When Ni31Si12 (P321) is measured, the formation enthalpy is -1850 kJ/mol. With B3LYP, we obtain for Ni31Si12 (space group No. 150) an E_form of -0.36 eV per atom.
Measurements on TiAl3 (I4/mmm) find a formation enthalpy of -145.6 kJ/mol (300 K). With revPBE+D3, we obtain for D022 TiAl3 (space group I4/mmm) an E_form of -0.41 eV per atom.
In experiments on NbCr2 (Fd-3m), the formation enthalpy is -8.701 kJ/mol (drop solution calorimetry). Calculations on C15 NbCr2 with RPBE yield an E_form of -0.03 eV per atom.
Calculations on Ba3Ho2P4S16 (space group No. 60) with BLYP yield an E_form of -1.19 eV per atom.
With DFT-r2SCAN, we obtain for tetragonal CsAuBr3 perovskite (space group No. 139) an E_form of -1.04 eV per atom.
Calculations on OsGe2 (space group No. 12) with HSEsol yield an E_form of -0.20 eV per atom.
Experiment gives HfC (Fm-3m) a formation enthalpy of -230.1 kJ/mol (298 K). Calculations on rock-salt HfC (space group No. 225) with r2SCAN+D4 yield an E_form of -1.11 eV per atom.
With r2SCAN+rVV10, we obtain for C14 ScFe2 (space group No. 194) an E_form of -0.14 eV per atom.
In the lab, SbF3 (Ama2) shows a formation enthalpy of -907 kJ/mol. With DFT-r2SCAN, we obtain for SbF3 (space group No. 40) an E_form of -2.48 eV per atom.
With LAK, we obtain for HgSb4S8 (space group No. 15) an E_form of -0.27 eV per atom.
In the lab, SbSI (phase not stated) shows a formation enthalpy of -25.4 kcal/mol (vapour pressure measurement). With r2SCAN+rVV10, corrected for spin-orbit coupling, we obtain for paraelectric SbSI an E_form of -0.37 eV per atom.
With vdW-DF3-opt2, we obtain for LuIr2 (space group No. 227) an E_form of -0.79 eV per atom.